Crystal & Space group & Case & Theory & Average volume per atom [A^3/atom] & measured \\
\hline
Ag4Ge2S4TeSe & Cm & (001) in-plane biaxial strain of -1% & r²SCAN & 24.1 & - \\
Pd2AgSb & P4/mmm & - & MACE-MPA-0 (machine-learned potential) & 17.6 & - \\
ScP (scandium phosphide) & P-6m2 & - & PET-OMAD-S (machine-learned potential) & 19.1 & ScP (Fm-3m): volume 18.74 Å³/atom (diffraction) \\
CdHg3Se4 & R3m & - & vdW-DF2 & 33.7 & - \\
NbAu5 & Cmmm & (001) in-plane biaxial strain of +1% & PET-OMat-S (machine-learned potential) & 18.1 & - \\
InGa3NAs3 & P3m1 & - & PET-OMat-S (machine-learned potential) & 22.1 & - \\
ScCr4C4 & I4/m & - & r²SCAN & 10.3 & - \\
Cd3Sn3Se4Te2 & C2/m & - & GGA-PBEsol & 25.9 & - \\
InTaO4 (indium tantalate) & P21212 & - & MACE-MPA-0 (machine-learned potential) & 12.6 & InTaO4 (P2/c): volume 11.98 Å³/atom (diffraction) \\
Sc2VPO8 & I-4m2 & under an applied pressure of 3 GPa & LAK & 11.2 & - \\
In2AlAs2Sb & P-3m1 & - & HSE06 & 22.9 & - \\
Os2B3 & P63/mmc & - & MS-B86bl & 9.6 & - \\
NiRh3Co4 & P4mm & - & MACE-MPA-0 (machine-learned potential) & 12.3 & - \\
Hf5N4 & I4/m & (110) in-plane biaxial strain of -1.2% & GGA-PBEsol & 12.4 & - \\
TiNi4Al5 & P4/mmm & (001) in-plane biaxial strain of +2% & SevenNet-0 (machine-learned potential) & 13.0 & - \\
Y2CoNi4Si3 & P-4m2 & +1% uniaxial strain along [100] & PET-OMat-S (machine-learned potential) & 14.8 & - \\